Calculated properties

Ta2W [Fmmm], +0.75% [100] uniaxial strain
functional: PBEsol
cell volume per atom: 16.9 Å³ per atom

CoCr2O4 [Fd-3m]
functional: rigid-ion Morse (force field)
cell volume per atom: 10.5 Å³ per atom
measured: volume = 10.34 Å³/atom (diffraction)

MgCd2S3 [P6_3mc]
functional: LDA
cell volume per atom: 23.8 Å³ per atom

GaBiO4 [P3_121]
functional: PBE
cell volume per atom: 16.9 Å³ per atom

TiCr3N4 [Pm-3m]
functional: r²SCAN
remark: not the ground state
cell volume per atom: 9.2 Å³ per atom

LaY2AlO6 [Pmn2_1]
functional: r²SCAN
cell volume per atom: 13.9 Å³ per atom

InGaAl2P4 [Pm]
functional: PBEsol
cell volume per atom: 21.5 Å³ per atom

InPb4Te5 [I4/mmm], -1% [100] uniaxial strain
functional: PBEsol
cell volume per atom: 32.6 Å³ per atom

AgCu2Sn [Amm2]
functional: SevenNet-0 (machine-learned potential)
cell volume per atom: 16.2 Å³ per atom

Ti2CSn MAX phase
functional: r²SCAN
cell volume per atom: 14.9 Å³ per atom

rock-salt ZnS [Fm-3m]
functional: CHGNet 0.3.0 (machine-learned potential)
cell volume per atom: 16.7 Å³ per atom
measured: ZnS (P63mc): volume = 19.81 Å³/atom (diffraction)

In2B2N3Sb [Amm2]
functional: PET-OMAD-S (machine-learned potential)
remark: doubtful: it relaxed to a cell whose proportions differ from the given one's by over 8%
cell volume per atom: 24.1 Å³ per atom

CsLiZnF4 [P4/mmm]
functional: PBE+D3
cell volume per atom: 16.4 Å³ per atom

W2B [I4/mcm], (001) biaxial strain, ε = -1%
functional: PBE
cell volume per atom: 12.3 Å³ per atom
measured: unstrained W2B (I4/mcm): volume = 12.26 Å³/atom (diffraction)

SnSi5Ge6 [P3m1], (0001) biaxial strain, ε = +1.5%
functional: PET-OMat-S (machine-learned potential)
cell volume per atom: 23.7 Å³ per atom

Ba2SnTiO6 [Fm-3m], (001) biaxial strain, ε = +2%
functional: LDA
cell volume per atom: 13.4 Å³ per atom

Ge2Sb2Te5 [Cm]
functional: MACE-MPA-0 (machine-learned potential)
cell volume per atom: 32.5 Å³ per atom

LaRu3As2 [P6/mmm]
functional: PBEsol
cell volume per atom: 17.1 Å³ per atom

HfZrSn2O8 [Pmmm]
functional: PBE
cell volume per atom: 12.8 Å³ per atom

simple cubic Ge
functional: PET-OMat-S (machine-learned potential)
cell volume per atom: 19.7 Å³ per atom
measured: Ge (Fd-3m): volume = 22.63 Å³/atom (diffraction)

beta′-NbRu, pressurized to 3 GPa
functional: LAK
cell volume per atom: 16.2 Å³ per atom
measured: NbRu (P4/mmm) at ambient pressure: volume = 15.88 Å³/atom (diffraction)

AgNi [P4/mmm], -1.2% [001] uniaxial strain
functional: EAM (force field)
cell volume per atom: 14.5 Å³ per atom

HfZrN2O [Cm]
functional: PBEsol
cell volume per atom: 11.8 Å³ per atom

HfZr2NbN4 [Cmmm], (001) biaxial strain, ε = +2.25%
functional: PET-OMAD-S (machine-learned potential)
cell volume per atom: 11.7 Å³ per atom